ordered Ge0.25Si0.75 in P3m1 / SevenNet-0 (machine-learned potential) / atomic volume: 21.3 Å^3/atom
Pb2ZrTiO6 in Amm2 / PBEsol / atomic volume: 13.5 Å^3/atom
rhombohedral GeSe / PBE / atomic volume: 23.6 Å^3/atom [experiment: GeSe (Pnma): volume = 22.91 Å³/atom (diffraction)]
HfWN2 in P-6 / MACE-MPA-0 (machine-learned potential) / atomic volume: 11.6 Å^3/atom
Lu2SO2 in Ima2 / MACE-MPA-0+D3(BJ) (machine-learned potential) / atomic volume: 16.1 Å^3/atom
SnGeSc4Te8 in C222 / WC / atomic volume: 29.3 Å^3/atom
HfZrTaSe6 in Cm / PBE+D3(BJ) / atomic volume: 23.0 Å^3/atom
Sn2SiGe3 in Cmc21 / r²SCAN / atomic volume: 25.9 Å^3/atom
ZrTaCN in P3m1 / MACE-MPA-0 (machine-learned potential) / atomic volume: 11.7 Å^3/atom
Pd5Pt3Se8 in P1 / PET-OMat-S (machine-learned potential) / atomic volume: 20.4 Å^3/atom
RuCoSi4 in C2/m / MACE-MPA-0 (machine-learned potential) / atomic volume: 13.9 Å^3/atom
Zn6SeTe5 in P1 / r²SCAN / atomic volume: 27.5 Å^3/atom